Na2CaP2O7 (P-1): calculated and measured properties

Volume. Calculations give 13.13 Å³/atom with DFT-r2SCAN. Measurements give 12.85 Å³/atom (293 K, diffraction).